Simulation summary

alpha-Zn₂V₂O₇ (C2/c)
functional: DD-RSH-CAM+SOC
calculated E_g^dir: 5.901 eV

NaBa2TlI6 (R3)
functional: hybrid DFT (HSE06)
calculated E_g^dir: 4.552 eV

CuAgCdSnSe4 (I-4)
functional: hybrid DFT (HSE06)
calculated E_g^dir: 0.593 eV

InGaAl₂P₄ (P3m1)
functional: SCAN+rVV10
calculated E_g^dir: 1.520 eV

orthorhombic YInO₃, pressurized to 4.5 GPa
functional: BLYP
calculated E_g^dir: 3.102 eV

Be₄SeTe₃ (P4̄m2), pressurized to 2 GPa
functional: DFT (PBEsol)
calculated E_g^dir: 1.657 eV

HfOS (P4/nmm)
functional: hybrid DFT (HSE06)
calculated E_g^dir: 1.955 eV

Mg₃ZnO₄ (Pmm2), biaxially strained by +1.5% in the (001) plane
functional: WC
calculated E_g^dir: 2.651 eV

MgGaAsO (Pca2₁)
functional: hybrid DFT (HSE06)
calculated E_g^dir: 1.917 eV

Sr₂ZnO₂I₂ (C2/m)
functional: DFT (r2SCAN)
calculated E_g^dir: 4.015 eV

ZnS (P3m1), under biaxial strain of +2% in the (112̄0) plane, other dimensions fixed
functional: hybrid DFT (HSE06)
calculated E_g^dir: 3.175 eV
measured: unstrained ZnS (β, F-43m): band gap = 3.54 eV (300 K)

BaCdCu₂P₂ (P3̄m1), with the lattice vectors of BaMgCu₂P₂
functional: hybrid DFT (HSE06)
remark: doubtful
calculated E_g^dir: 0.951 eV

MgGeO₃ ilmenite, biaxially strained by +1.5% in the (101̄0) plane
functional: OFR2
calculated E_g^dir: 3.961 eV
measured: unstrained MgGeO3 (Pbca): optical gap = 5.68 eV (polycrystal, 295 K, diffuse reflectance)

RbAlTe₂ (I4/mcm), with the lattice vectors of KAlTe₂
functional: evGW@r²SCAN
calculated E_g^dir: 3.536 eV

orthorhombic Bi₂SiO₅ (Cmc2₁)
functional: DFT (LDA)
calculated E_g^dir: 2.703 eV

Lu₂O₃ (C2/m)
functional: hybrid DFT (HSE06)
calculated E_g^dir: 5.511 eV
measured: Lu2O3 (cubic, Ia-3): band gap = 5.8 eV